| compound | symmetry | case | method | remark | result | measured |
|---|---|---|---|---|---|---|
| Cu2HgBr3I | P1 | Se substituting for I, 1 in 5 | WC | doubtful: the moment doesn't fit the electron count, so bands are partly filled on this k-mesh | total spin magnetic moment of the cell 0.530 μB; highest spin magnetic moment among all atomic sites 0.109 μB | - |
| Pd2NiAu | R-3m, no. 166 | (11-20) face, 5.5 Å slab | GGA-PBEsol | - | γ_surf 1.80 J/m2 | - |
| MgNi2Ga | P4/mmm | (110) surface, 8.3 Å film | HSE06 hybrid DFT | - | work function φ 4.23 eV | - |
| Ti8Zn | I4/mmm, no. 139 | (0 0 1) face, 7.8 Å slab | WC | - | work function φ 3.05 eV | - |
| ordered Ta2.5Nb0.5Rh | P-4m2, no. 115 | W(Nb) center, substitution level 1/4 | r²SCAN+SOC | - | substitution energy E_sub 0.54 eV | - |
| HfZr2S3Te3 | P1 | - | MS1 | - | electronic DOS in a window of about ±0.4 eV centered on the Fermi energy 0.177 states/eV per atom | - |
| CaTl2Br4 | C2/m | (001) surface, 15.8 Å film | r2SCAN meta-GGA | - | IP 6.39 eV | - |
| InSbSe3 | - | Pb(In) center in a sheet, substitution level 1/4 | HSE06 hybrid DFT | - | calculated maximum bandgap in the neighbourhood of the Fermi energy 0.676 eV; calculated energy gap between occupied and unoccupied states 0.000 eV | - |
| MoPd4 | R-3m | (10-11) surface, 9.5 Å film | HSE03 | doubtful: it includes the strain energy of another functional's geometry | γ_surf 1.75 J/m2 | - |
| LaAu4 | I4/mmm | - | TM | - | electronic DOS in a window of about ±0.2 eV centered on the Fermi energy 0.361 states/eV per atom | - |
| UPb2TeO8 | P2_1/c, no. 14 | - | HSE06 hybrid DFT | - | mean atomic volume 15.1 Å³/atom | volume = 14.77 Å³/atom (296 K, diffraction) |
| Nb3V2C2N3 | P3m1 | Mo substituting for Nb (site 1 of 3), 1 in 12 | r2SCAN meta-GGA | - | electronic DOS in a window of about ±0.4 eV centered on the Fermi energy 0.478 states/eV per atom | - |
| BaAl2Te4 | P4/nbm, no. 125 | - | r2SCAN meta-GGA | - | mean atomic volume 36.0 Å³/atom | volume = 34.77 Å³/atom (diffraction) |
| CsYMnBr6 | P312, no. 149 | (11-20) face, 10.5 Å slab | r2SCAN meta-GGA | - | IP 6.28 eV | - |
| BaSr2Zn | P4/mmm, no. 123 | (1 1 0) face, 5.6 Å slab | SOGGA | doubtful | electronic DOS in a window of about ±0.2 eV centered on the Fermi energy 1.240 states/eV per atom | - |
| Zr4CoPd | P4/mcc, no. 124 | neutral Vac(Pd) center, 24-site supercell | r2SCAN meta-GGA | - | avg. 1NN radial relaxation around the defect (+ outward, − inward) -0.029 angstrom; largest atomic shift in the host crystal 0.036 angstrom | - |
| Ag2Ga2SeTe3 | C2, no. 5 | - | AM05 | - | mean atomic volume 29.4 Å³/atom | - |
| calcium nitride fluoride | Fd-3m, no. 227 | (0 0 1) face, 12.3 Å slab | N12 | - | EA 1.29 eV | - |
| cubic dipotassium hexafluoromanganate | - | Sr(K) center, substitution level 1/8 | r²SCAN+rVV10 | - | calculated maximum bandgap in the neighbourhood of the Fermi energy 3.280 eV; calculated energy gap between occupied and unoccupied states 0.000 eV | - |
| PtAg3 | - | film with its surfaces parallel to the (11-20) planes, thickness ≈ 8 Å, indexed as {110} in the underlying cubic cell, Cu substituted for the outermost Ag | HSE06 hybrid DFT | doubtful | electronic DOS in a window of about ±0.2 eV centered on the Fermi energy 0.261 states/eV per atom | - |
| VMo4 | R-3m | - | HSE06 hybrid DFT | doubtful: it includes the strain energy of another functional's geometry | formation energy from the elements -0.10 eV per atom | - |
| GaAl2PSb2 | P3m1, no. 156 | - | r2SCAN meta-GGA | - | calculated maximum bandgap in the neighbourhood of the Fermi energy 0.601 eV; calculated energy gap between occupied and unoccupied states 0.601 eV | - |
| GaAl3P2As2 | Amm2, no. 38 | - | HSE06 hybrid DFT | - | mean atomic volume 21.7 Å³/atom | - |
| Zr4NiGe | I422, no. 97 | (1 0 0) face, 13.0 Å slab | HSE06 hybrid DFT | - | calculated Eg 0.00 eV | - |
| In2TeS | - | sheet | r2SCAN meta-GGA | doubtful | EA 4.66 eV | - |
| calcium difluoride | Pnma, no. 62 | Er(Ca) center, substitution level 1/8 | HSE06 hybrid DFT | doubtful | calculated maximum bandgap in the neighbourhood of the Fermi energy 1.796 eV | undoped CaF2 (Fm-3m): band gap = 12.0 eV |
| Ni2VPO7 | Cm, no. 8 | Au(Ni) center, substitution level 1/6 | r²SCAN+rVV10 | doubtful: it includes the strain energy of another functional's geometry | substitution energy E_sub 3.36 eV | - |
| Cd3Hg4ZnS8 | Pm, no. 6 | Ag(Cd) center (site 3 of 3), substitution level 1/6 | r2SCAN meta-GGA | - | substitution energy E_sub 2.15 eV | - |
| Ta2Mo2CN | P-3m1, no. 164 | O(C) center, substitution level 1/4 | revTPSS | doubtful: it includes the strain energy of another functional's geometry | substitution energy E_sub -0.73 eV | - |
| Sc2Sb2Se3Te3 | Cm, no. 8 | isolated sheet, 1-layer | rVV10 | - | formation energy from the elements -0.65 eV per atom | - |
| bismuth orthoniobate | Cmc2_1, no. 36 | - | GGA-PBEsol | without LO-TO splitting | highest Γ-point phonon frequency 857 cm^-1 | BiNbO4 (Pnna): highest zone-centre phonon = 894 cm⁻¹ (powder, Raman scattering at room temperature) |
| Sn3ZnO4 | Amm2, no. 38 | - | optB86b-vdW+U | - | average electron effective mass 0.56 mₑ | - |